Computed values

We ran PET-MAD-S 1.6 (machine-learned potential) on spinel magnesium thioaluminate and found that its mean phonon thermal conductivity κph at a temperature of 300 K is 9.766 W/mK and its κl,avg (300 K, no isotope scattering) is 9.845 W/mK. We ran PBE on antifluorite lithium oxide and found that its calculated band-gap energy is 4.89 eV. In the lab, it shows a band gap of 8.0 eV.